Crystal; Symmetry; lab value; Theory; Volume [A^3/atom]
Fe2O16Se4Zn; No. 2; -; r2SCAN+U; 16.4
Cu15OTi4; No. 147; -; r2SCAN; 12.2
GeHf2Pt2Sn; No. 115; -; r2SCAN+rVV10; 20.1
NaBe4P3; Cmcm; -; r2SCAN; 13.8
Ag4CdGe2S7; No. 9; volume = 22.37 Å³/atom (diffraction); r2SCAN; 22.7
LiMg26Se26I; F-43m; -; HSEsol; 26.1
Lu2O5Ti; No. 63; -; HSE06; 13.9
Ni3S4Tl; No. 42; -; r2SCAN; 22.9
Hf2Zr5B4N4; R-3m; -; r2SCAN; 12.0
La3MnSi5; No. 43; -; r2SCAN; 21.9
AuCs2N12Ti9; No. 2; -; r2SCAN; 16.2
BaF7Sb; No. 2; -; r2SCAN; 14.8
Sm2IrB3; P6/mmm; -; r2SCAN; 15.0
C3Hf2N3TaZr3; No. 10; -; PBEsol; 11.8
LiBaAlAs2; Fddd; -; r2SCAN; 23.6
Ca5O8Sc2; No. 12; -; r2SCAN; 13.7
Hg3In2O6; P63/mcm; -; r2SCAN; 17.4
Fe9GaNi2; No. 164; -; r2SCAN; 11.8
AgLa2Pd5S8; No. 47; -; PBEsol; 19.1
B5SiZr3; No. 63; -; r2SCAN; 11.6
AcBaSbTe3Y2; No. 123; -; r2SCAN+rVV10; 34.8
GaGeHf; No. 63; -; PBEsol; 17.4
Rh2Ge3Te3; P1; -; r2SCAN+rVV10; 22.5
C54 Si2Ti; -; volume = 14.14 Å³/atom (diffraction); r2SCAN; 14.0
LiMg3O16SiTi7; No. 1; -; HSE06; 10.8
C6CsNb9Se6; No. 162; -; r2SCAN; 18.5
rock salt BiSc; -; -; r2SCAN+rVV10; 26.8
Ge3TeZr5; No. 63; -; r2SCAN; 19.8
OSeZr; No. 129; -; r2SCAN+rVV10; 14.9
O6SrTeV; No. 149; -; r2SCAN; 13.7
I6In2Th; No. 14; -; r2SCAN+rVV10; 42.6
Gd2H2RbS2; No. 194; -; r2SCAN; 21.1